Computed values

CaFeO$_6$Sc$_2$ (R$\bar{3}$) by r²SCAN → largest single-site spin moment (m$_{max}$) 1.875 μ_B
AlGa3N4 (Amm2), on the lattice of AlIn3N4 by PBEsol → m$_e$* 0.10 m_0
Al$_6$As$_6$GaN (Cm), ε = +2.4% along [100], all other strain components zero by r²SCAN → m$_e$* 0.15 m_0
HfNF (R-3m) by HSE06 → B$_0$ 189 GPa
FeO$_4$Rb$_2$ (Cmcm), ferromagnetic (001) sheets with alternating magnetization by PBEsol+U → largest single-site spin moment (m$_{max}$) 1.450 μ_B
C₆H₁₈AlCl₃N₂ (Pnma, no. 62), +1% [100] uniaxial strain by r2SCAN+D3(BJ) → cell volume per atom 9.9 Å3/atom; vs experimental value: unstrained C6H18AlCl3N2 (Pnma): volume = 10.38 Å³/atom (203 K, diffraction)
As$_2$CLi$_2$ (I4/mmm) by PBEsol (remark: doubtful) → static dielectric constant κ 19.8
Ga$_6$MgZr (C2/m), ordered variant in P4/mmm by HSE06 → calculated band gap 0.00 eV
Ba$_2$BiLi$_2$Sb (Imma), +2% (001) biaxial strain by evGW@r2SCAN → calculated band gap 0.94 eV
trigonal Se, shear strain of +1.5% between the [0001] and [1$\bar{1}$00] directions by HSE06+D3 → calculated direct gap E$_g$,dir 2.390 eV, elastic strain energy 0.252 meV per atom, shearing stress 0.209 GPa; vs experimental value: unstrained Se (P3221): smallest direct gap = 1.95 eV (at an unstated temperature)
Co$_4$HfZr (P$\bar{3}$m1) by HSE06 (remark: doubtful: the cell isn't fully relaxed) → E$_f$ -0.20 eV per atom
Ca3Mg6Sb2NAs3 (P31m) by TPSS (remark: doubtful: it includes the strain energy of another functional's geometry) → E$_f$ -0.86 eV per atom